Simulation summary

compound, symmetry, case, measured, functional, remark, V/N [Å3/atom]
Rb2CsNbO4 (rubidium cesium niobium oxide), Fmm2, -, -, MACE-MPA-0 (machine-learned potential), -, 25.8
Fe-Ni compound Fe2Ni, Immm, -, -, r²SCAN, doubtful: it relaxed to a cell whose proportions differ from the given one's by over 8%, 11.5
CSe2, R-3c, -, -, MACE-MPA-0+D3(BJ) (machine-learned potential), -, 28.6
C28H30O2S2, P-1, at p = 2 GPa, "C28H30O2S2 (P-1) at ambient pressure: volume 9.95 Å³/atom (293 K, diffraction)", rVV10, doubtful: the cell isn't fully relaxed, 8.3
TiAlCo2, P4/mmm, -, -, PBEsol, -, 11.9
VPb2, P6222, -, -, r²SCAN, not the ground state, 24.9
In2GaAs3 (indium gallium arsenide), C2/m, +1% equibiaxial strain in (001), -, SevenNet-0 (machine-learned potential), doubtful: this method may have relaxed the cell to another structure than the given one, 23.6
Ti-Ta-Sn compound Ti2TaSn, P4_2/mmc, -, -, PBEsol, -, 17.7